DFT results

compound & symmetry & case & measured & functional & remark & result \\
\hline
B3NP2(100) & Imm2, orthorhombic & 9.0 Å film & - & vdW-DF-cx & doubtful: it includes the strain energy of another functional's geometry & specific surface energy 1.56 J m-2 \\
Al2AsSb & P3m1 & - & - & PBEsol & - & atomic volume 26.0 A^3/atom \\
CeTe & - & (110) film, about 8 Å thick, with Bi for the outermost Ce & - & LDA & - & average nearest-neighbour interatomic distance 3.191 angstrom; distance between the outermost atomic planes 5.169 angstrom; substituent–host NN distance in the slab 3.188 angstrom \\
SnSSe & P63mc, hexagonal & under +1.6% of biaxial strain in the (0001) plane (on the ordered crystal's own axes) & SnSSe (alloy, P-3m1): band gap 1.59 eV (nanostructure, diffuse reflectance) & HSE06 & - & computed largest energy gap near the Fermi level 1.185 eV; computed gap between the highest occupied and lowest unoccupied levels 1.185 eV \\
HfZrC2(110) & P4/mmm, tetragonal & 9.4 Å film & - & LDA & - & workfunction 4.29 eV \\
hcp Re(10-11) & - & 10.5 Å film & work function 5.25 eV ((10-11) face, clean, annealed below 800 K, first of two surface structures; flat facet may raise measured value, probe-hole field emission) & PW91 & - & workfunction 5.00 eV \\
SiAs & - & sheet & - & LDA & - & EA 4.07 eV \\
TiSnF8 & Cmmm, orthorhombic & - & - & PBE+D3(BJ) & - & bulk modulus K 48 GPa \\
PtCoO2 & R-3m & (11-20) surface, 5.6 Å film & - & LDA & - & DOS near EF (about ±0.2 eV) 0.818 states/eV per atom; spin polarization near the Fermi level -34.71 %; maximum spin magnetic moment on a single atom 1.514 μ_B \\
Mg4Sn2SiGeN8 & P1 & - & - & PET-OMat-S (machine-learned potential) & - & bulk modulus K 134 GPa \\
SnO2(10-10) & P3121, trigonal & 7.6 Å film & SnO2 (P42/mnm): electron affinity 4.8 eV & PBE+D3(BJ) & - & EA 5.82 eV \\
CdGeBr6 & R3, rhombohedral & two-dimensional structure, 3 layers & - & PBE+D3(BJ) & doubtful & EA 5.53 eV \\